DFT results

formula	symmetry	system	method	remark	result	lab value
Ru4CoAl3	P4/mmm, tetragonal	-	DFT (PBEsol)	not the ground state	calculated density 8.805 g/cm3; mean nearest-neighbour distance 2.546 Å; lattice parameter a 4.157 Å; lattice constant c 5.938 Å; mean bond length between the Co site and its 8 nearest neighbours 2.537 Å	-
InSbTe3	P3m1, trigonal	-	r2SCAN+D3(BJ)	-	calculated density 6.374 g/cm3; mean nearest-neighbour distance 2.970 Å; lattice parameter a 4.264 Å; lattice constant c 10.25 Å; average first-shell bond length around the Te site 3.038 Å	-
Cs2TlCrF6	Fm-3m, cubic	-	HSE06 hybrid DFT	-	calculated density 5.314 g/cm3; mean nearest-neighbour distance 2.275 Å; lattice parameter a 9.264 Å; mean bond length between the Tl site and its 6 nearest neighbours 2.712 Å	-
KBi2NbS6	C2/m, monoclinic	-	DFT (PBEsol)	-	calculated density 4.854 g/cm3; mean nearest-neighbour distance 2.534 Å; lattice parameter a 15.22 Å; unit cell dimension b 6.688 Å; lattice constant c 10.52 Å; lattice parameter β (conventional cell) 108.4 °	-
Tl2MnSiS4	I-42m	-	HSE06 hybrid DFT	-	calculated density 5.259 g/cm3; mean nearest-neighbour distance 2.439 Å; lattice parameter a 7.869 Å; lattice constant c 6.323 Å; mean bond length between the S site and its 2 nearest neighbours 2.310 Å	-
Ag5Ni3	Amm2, orthorhombic	-	r2SCAN meta-GGA	-	calculated density 10.03 g/cm3; mean nearest-neighbour distance 2.589 Å; lattice parameter a 2.782 Å; unit cell dimension b 5.756 Å; lattice constant c 14.79 Å; average first-shell bond length around the Ni site 2.633 Å	-
NaSrGeNbO6	F-43m, cubic	-	HSE06 hybrid DFT	-	calculated density 5.412 g/cm3; mean nearest-neighbour distance 2.062 Å; lattice parameter a 7.701 Å; mean bond length between the Ge site and its 6 nearest neighbours 1.887 Å	-
Rb2CdPbTe4	P42/mcm	-	r2SCAN meta-GGA	-	calculated density 5.653 g/cm3; mean nearest-neighbour distance 3.116 Å; lattice parameter a 8.917 Å; lattice constant c 7.396 Å	-
Ir7Al	I4/mmm, tetragonal	-	DFT (PBEsol)	-	calculated density 20.34 g/cm3; mean nearest-neighbour distance 2.690 Å; lattice parameter a 3.816 Å; lattice constant c 15.39 Å; mean bond length between the Ir site and its 12 nearest neighbours 2.704 Å	-
Nb2InSn3	Fdd2, orthorhombic	-	r2SCAN meta-GGA	-	calculated density 7.933 g/cm3; mean nearest-neighbour distance 2.885 Å; lattice parameter a 5.706 Å; unit cell dimension b 19.53 Å; lattice constant c 9.871 Å; mean bond length between the In site and its 15 nearest neighbours 3.409 Å	-
HfNbS4	P2/m, monoclinic	-	r2SCAN+D3(BJ)	-	calculated density 5.349 g/cm3; mean nearest-neighbour distance 2.491 Å; lattice parameter a 5.868 Å; unit cell dimension b 3.481 Å; lattice constant c 6.074 Å; lattice parameter β (conventional cell) 90.35 °	-
ThCu2As2	P-3m1, trigonal	-	r2SCAN meta-GGA	-	calculated density 8.528 g/cm3; mean nearest-neighbour distance 2.570 Å; lattice parameter a 4.152 Å; lattice constant c 6.639 Å; mean bond length between the As site and its 4 nearest neighbours 2.478 Å	-
Pb2MnNSb	P4/mmm, tetragonal	-	r2SCAN meta-GGA	not the ground state	calculated density 8.707 g/cm3; mean nearest-neighbour distance 2.535 Å; lattice parameter a 5.465 Å; lattice constant c 3.865 Å; mean bond length between the Mn site and its 2 nearest neighbours 1.932 Å	-
TiTaCo4Ni2	Pmm2, orthorhombic	-	DFT (PBEsol)	-	calculated density 10.59 g/cm3; mean nearest-neighbour distance 2.496 Å; lattice parameter a 3.574 Å; unit cell dimension b 3.617 Å; lattice constant c 7.058 Å; mean bond length between the Ni site and its 12 nearest neighbours 2.536 Å	-
SnPb5SeTe5	Cm, monoclinic	-	r2SCAN meta-GGA	-	calculated density 7.703 g/cm3; mean nearest-neighbour distance 3.145 Å; lattice parameter a 23.69 Å; unit cell dimension b 4.561 Å; lattice constant c 7.922 Å; lattice parameter β (conventional cell) 109.5 °	-
Sr2Pd4As3Pb	P-4m2	-	r2SCAN meta-GGA	-	calculated density 8.102 g/cm3; mean nearest-neighbour distance 2.716 Å; lattice parameter a 4.460 Å; lattice constant c 10.64 Å; mean bond length between the Pb site and its 4 nearest neighbours 2.729 Å	-
GdPtPO	P4/nmm, tetragonal	-	DFT (PBEsol)	-	calculated density 10.34 g/cm3; mean nearest-neighbour distance 2.342 Å; lattice parameter a 4.077 Å; lattice constant c 7.715 Å; mean bond length between the Gd site and its 4 nearest neighbours 2.291 Å	-
La3Co2NiSn3	P-62m	-	r2SCAN meta-GGA	-	calculated density 8.067 g/cm3; mean nearest-neighbour distance 2.864 Å; lattice parameter a 7.396 Å; lattice constant c 4.125 Å; mean bond length between the Co site and its 9 nearest neighbours 2.967 Å	-
ordered Mg0.25Zn0.75Se	P-43m, cubic	-	HSE06 hybrid DFT	-	calculated density 4.648 g/cm3; mean nearest-neighbour distance 2.487 Å; lattice parameter a 5.765 Å; mean bond length between the Se site and its 4 nearest neighbours 2.497 Å	-
rutile SnO2	P42/mnm	-	DFT (PBEsol)	-	calculated density 6.829 g/cm3; mean nearest-neighbour distance 2.067 Å; lattice parameter a 4.773 Å; lattice constant c 3.217 Å; mean bond length between the Sn site and its 6 nearest neighbours 2.071 Å	density 7.02 g/cm³ (cassiterite, mean value for mineral), a = 4.74, c = 3.187 Å (powder, room-temperature XRD)
Rb2MgMnF6	Fm-3m	spins alternating (111) planes	r2SCAN meta-GGA	-	calculated density 4.269 g/cm3; mean nearest-neighbour distance 2.202 Å	-
CuAlSTe	Pmm2, orthorhombic	-	r2SCAN meta-GGA	-	calculated density 4.620 g/cm3; mean nearest-neighbour distance 2.383 Å	-
Sc5SnTe4	I4/m	-	r2SCAN meta-GGA	-	calculated density 5.525 g/cm3; mean nearest-neighbour distance 2.899 Å; lattice parameter a 9.336 Å; lattice constant c 5.890 Å; mean bond length between the Te site and its 6 nearest neighbours 2.968 Å	-
Ta2RuAl3	P63/mmc	-	r2SCAN meta-GGA	-	calculated density 9.864 g/cm3; mean nearest-neighbour distance 2.649 Å; lattice parameter a 5.118 Å; lattice constant c 8.074 Å; mean bond length between the Ru site and its 6 nearest neighbours 2.512 Å	-